{"formula": "Zn5Se4Te", "sg": "I-4m2", "xc": "DFT (LDA)", "V/N [Å³/atom]": 22.9}
{"formula": "Cd4SSe2Te", "sg": "Pm, #6", "xc": "DFT-PBEsol", "V/N [Å³/atom]": 28.7}
{"formula": "Pd2Ni3", "sg": "C2/m, #12", "case": "spin-unpolarized", "xc": "DFT-r2SCAN", "remark": "doubtful", "average DOS within approximately ±0.4 eV of the Fermi level [states/eV per atom]": 1.810}
{"formula": "LaYSc2O6", "sg": "Cm", "xc": "DFT (LDA)", "lattice parameter a [Å]": 13.19, "b-axis length [Å]": 3.422, "unit cell dimension c [Å]": 6.341, "crystallographic density Dx [g/cm^3]": 5.426, "⟨dNN⟩ [Å]": 2.085, "lattice angle β of the conventional cell [deg]": 117.8}
{"formula": "CuAu-type GaInP2", "xc": "GFN1-xTB (tight binding)", "lowest optical phonon frequency at Γ (imaginary shown as negative) [1/cm]": 69.14}
{"formula": "Sr2H2ClBr", "sg": "P4mm, #99", "xc": "GLLB-SC", "directional harmonic mean hole mass ⟨1/mh*⟩⁻¹ [mₑ]": 0.938}
{"formula": "PbCdTe2", "sg": "R-3m, #166", "case": "(0001) biaxial strain, ε = -0.75%", "xc": "DFT (LDA)", "V/N [Å³/atom]": 29.4}
{"formula": "Eu2AgCuSb2", "sg": "P-6m2, #187", "xc": "MACE-MPA-0 (machine-learned potential)", "bulk modulus [GPa]": 52}
{"formula": "Pb2ZrTiO6", "sg": "Amm2", "case": "+2% uniaxial strain along [010], other dimensions held", "xc": "PET-OMat-S (machine-learned potential)", "elastic strain energy [meV per atom]": 3.545, "uniaxial normal stress (compression negative) [GPa]": 3.841}
{"formula": "Ti4ZnGeC2", "sg": "P-6m2, #187", "case": "(10-10) biaxial strain, ε = -1%", "xc": "DFT-PBE", "computed energy gap [eV]": 0.00}
{"formula": "LaV2BiO6", "sg": "R32, #155", "xc": "DFT-PBEsol", "crystallographic density Dx [g/cm^3]": 7.779, "⟨dNN⟩ [Å]": 2.056, "lattice parameter a [Å]": 5.549, "unit cell dimension c [Å]": 13.11, "average nearest-neighbor distance at the 6-coordinate V site [Å]": 1.980}
{"formula": "TaNbP2", "sg": "Imm2", "case": "+0.8% biaxial strain in the (001) plane", "xc": "SevenNet-l3i5 (machine-learned potential)", "elastic strain energy [meV per atom]": 2.353, "mean biaxial stress (tension positive) [GPa]": 2.924}
{"formula": "cubic CsPbBr3", "case": "(001) biaxial strain, ε = +1.5%", "xc": "GW (G0W0 from PBE)", "computed energy gap [eV]": 2.29}
{"formula": "L10 PtPd", "sg": "P4/mmm, #123", "xc": "DFT-r2SCAN", "V/N [Å³/atom]": 15.1}
{"formula": "Ag2CuIn", "sg": "P3m1, #156", "case": "at 2.5 GPa", "xc": "PET-OMAD-S (machine-learned potential)", "V/N [Å³/atom]": 16.5}
{"formula": "rock-salt MgS", "xc": "rev-vdW-DF2", "V/N [Å³/atom]": 17.5, "expt.": "volume = 17.61 Å³/atom (diffraction)"}